{"formula": "Sr2Ni4Sb3As", "sg": "#115", "xc": "r2SCAN", "formation energy per atom [eV per atom]": -0.59}
{"formula": "Pt3Al", "sg": "Pm-3m", "experiment": "Pt3Al (P4/mbm): formation enthalpy -280 kJ/mol (quoted from the de Boer 1988 and Pretorius 1991 compilations)", "xc": "r2SCAN", "formation energy per atom [eV per atom]": -0.72}
{"formula": "Ti3AuO", "sg": "#221", "xc": "r2SCAN", "formation energy per atom [eV per atom]": -1.42}
{"formula": "Cs2Ag2BaI6", "sg": "#12", "xc": "r2SCAN+rVV10", "formation energy per atom [eV per atom]": -1.25}